formula; symmetry; system; theory; remark; result; observed
NiPbF6; R-3; -; optB88-vdW; -; largest local magnetic moment (spin contribution) 1.626 μB; -
trigonal Bi2Pb2NaRb; P3m1, trigonal; -; DFT-PBEsol; -; bulk elastic modulus 20 GPa; -
tetragonal CoLaMg2Ba; P4/mmm, tetragonal; -; SevenNet-l3i5 (machine-learned potential); -; bulk elastic modulus 33 GPa; -
beta-As2Te3; R-3m, rhombohedral; +1.5% biaxial strain parallel to (0001); rev-vdW-DF2; -; "strain energy 2.955 meV per atom; mean in-plane stress σ∥ (positive = tensile) 1.112 GPa"; -
monoclinic CdLi2GeS3Se; Cm, monoclinic; -; DFT-PBEsol; -; heat of formation -0.8 eV atom⁻¹; -
MgPtO3; P6322; -; DFT-r2SCAN; -; heat of formation -1.4 eV atom⁻¹; -
tetragonal CrOF2; P4/mmm, tetragonal; -; AM05; not the ground state; "N(E) within ~0.2 eV of EF 0.247 states/eV per atom; mean Fermi speed 4.584 10⁵ m/s; spin polarization near EF 90.01 %; largest local magnetic moment (spin contribution) 1.600 μB"; -
tetragonal Pd5Ir3; P4/mmm, tetragonal; -; DFT-r2SCAN; -; "crystal density 15.70 g/cm^3; mean nearest-neighbour distance 2.727 Å; a-axis length 2.745 Å; unit-cell edge length c 15.56 Å; average distance from the Pd site to its 12 nearest neighbors 2.755 Å"; -
triclinic CH7Ga3O; P-1, triclinic; -; MS-B86bl; doubtful: it includes the strain energy of another functional's geometry; heat of formation 0.2 eV atom⁻¹; -
rhombohedral FeBi2TiO6; R-3, rhombohedral; +1.5% biaxial strain parallel to (0001); DFT-r2SCAN; -; V/N 13 Å³ per atom; -
BaCa3Se4; Imma; -; PET-OMAD-S (machine-learned potential); -; "speed of sound (shear waves, polycrystal) 2.567 km/s; elastic-constant Debye temperature TD 278.9 K"; -
rhombohedral Ga4InNAs4; R3m, rhombohedral; -; DFT-HSE06; -; theoretical electronic band gap 0.0 eV; -
monoclinic Mg2Be4SeTe5; Cm, monoclinic; -; DFT-r2SCAN; -; V/N 25 Å³ per atom; -
hexagonal SnAlRu3Y; P63/mmc, hexagonal; +1.2% biaxial strain parallel to (0001); DFT-PBEsol; -; "N(E) within ~0.4 eV of EF 1.118 states/eV per atom; strain energy 3.513 meV per atom; mean in-plane stress σ∥ (positive = tensile) 2.789 GPa"; -
cubic GaNiIrFe; F-43m, cubic; -; RPA@PBEsol; doubtful: it includes the strain energy of another functional's geometry; heat of formation -0.3 eV atom⁻¹; -
RbSmO2; R-3m; -; DFT-PBEsol; -; "a-axis length 3.557 Å; unit-cell edge length c 19.28 Å; crystal density 6.317 g/cm^3; mean nearest-neighbour distance 2.492 Å; shortest Sm nearest-neighbour distance 2.351 Å; largest Sm–ligand distance in the first coordination shell 2.351 Å"; a = 3.595, c = 19.55 Å (diffraction)
monoclinic CdZn3Mg4S8; C2, monoclinic; -; DFT-r2SCAN; -; effective mass of electrons 0.24 m0; -
ThSi2-type YSi2; I41/amd, tetragonal; -; DFT-r2SCAN; -; heat of formation -0.6 eV atom⁻¹; -
Pu2O2Te; P-3m1; -; DFT-HSE06; doubtful; "N(E) within ~0.2 eV of EF 0.082 states/eV per atom; spin polarization near EF 99.98 %"; -
CaFe2BiO6; R3; spins alternating (0001) planes; DFT-PBEsol; -; "N(E) within ~0.2 eV of EF 0.396 states/eV per atom; spin polarization near EF -51.03 %; largest local magnetic moment (spin contribution) 3.376 μB; total energy with respect to the ferromagnetically initialised solution 130.2 meV per Fe atom"; -
SrCu3Ge4O12; Im-3; -; DFT-PBEsol; doubtful: two programs disagree under PBEsol; bulk elastic modulus 211 GPa; -
tetragonal AgAuTi; I4mm, tetragonal; -; DFT-HSE06; -; magnetic moment 0.3 μB per atom; -
monoclinic Mo4Ta2C3; C2/m, monoclinic; C2/m configuration, 39% heteroatomic pairs; DFT-PBEsol; -; V/N 13 Å³ per atom; -
rhombohedral Ga2B5N6P; R3m, rhombohedral; +2% biaxial strain parallel to (0001); DFT-r2SCAN; -; "a-axis length 2.908 Å; unit-cell edge length c 49.08 Å; crystal density 4.276 g/cm^3; mean nearest-neighbour distance 1.644 Å; shortest B nearest-neighbour distance 1.503 Å; largest B–ligand distance in the first coordination shell 1.759 Å"; -